Computed values

Compound & Space group & System & Theory & Remark & Result & experimental value \\
\hline
Li2TaNbO6 & No. 146 & -0.8% biaxial strain in the (0001) plane & DFT-LDA & doubtful & average electron effective mass 1.17 m_e & - \\
Ga5P4As & R3m & at 0.5 GPa & MACE-MPA-0+D3(BJ) (machine-learned potential) & - & atomic volume 20.6 Å3/atom & - \\
TaNb2N3 & Cm & -1.5% biaxial strain in the (001) plane & DFT (PBE) & - & calculated energy band gap 0.00 eV & - \\
Cu6AlGe & No. 25 & - & PBE+D3 & - & DOS within ~0.2 eV of EF 0.268 states/eV per atom & - \\
Ca3LaGe8 & No. 115 & - & revTPSS & doubtful: it includes the strain energy of another functional's geometry & enthalpy of formation -0.56 eV atom⁻¹ & - \\
8H-zinc sulfide & - & +0.8% biaxial strain in the (0001) plane & r2SCAN meta-GGA & - & average electron effective mass 0.20 m_e & unstrained ZnS (hexagonal (C6v)): electron mass = 0.28 m_e (single crystal) \\
Cu2ScAlO4 & No. 12 & +1% uniaxial strain along [010] & r2SCAN meta-GGA & - & average electron effective mass 0.66 m_e & - \\
ordered InSb0.8As0.2 & No. 160 & - & PET-MAD-S 1.6 (machine-learned potential) & - & second-order elastic constant C44 19.09 GPa & - \\
HgMg2SeTe2 & No. 156 & - & SevenNet-l3i5 (machine-learned potential) & - & lowest zone-center optical phonon frequency (negative if imaginary) 26.24 cm⁻¹ & - \\
ordered Hf0.5Zr0.5S2 & No. 12 & +1% biaxial strain in the (100) plane & PBE+D3(BJ) & doubtful & average electron effective mass 0.63 m_e & - \\
cubic perovskite SrNbO3 & - & - & DFT (PBEsol) & - & crystal density 5.874 g/cc; nearest-neighbor distance averaged over all atoms 2.172 Å; unit cell dimension a 4.013 Å; ⟨d⟩ from the Nb site to its 6 NNs 2.006 Å & a = 4.02 Å (cubic perovskite) \\
spinel manganese dioxide & - & - & LDA+U & - & maximum local spin moment 2.798 Bohr magnetons & MnO2 (P42/mnm): ordered moment = 2.34 μB (for Mn) \\
ScAlO3 (scandium aluminate) & No. 155 & -1.2% uniaxial strain along [0001] & DFT (PBE) & - & strain energy 1.266 meV atom⁻¹; uniaxial stress (tension positive) -3.083 GPa & - \\
Ag2Cu7Sn3 & No. 156 & - & r2SCAN meta-GGA & doubtful: it includes the strain energy of another functional's geometry & enthalpy of formation 0.11 eV atom⁻¹ & - \\
HfZr2N3 & No. 10 & - & DFT (PBEsol) & - & DOS within ~0.4 eV of EF 0.321 states/eV per atom & - \\
Sc2SnO5 & No. 62 & - & DFT (PBEsol) & - & harmonic average of the effective mass of holes over crystal directions 4.325 m_e & - \\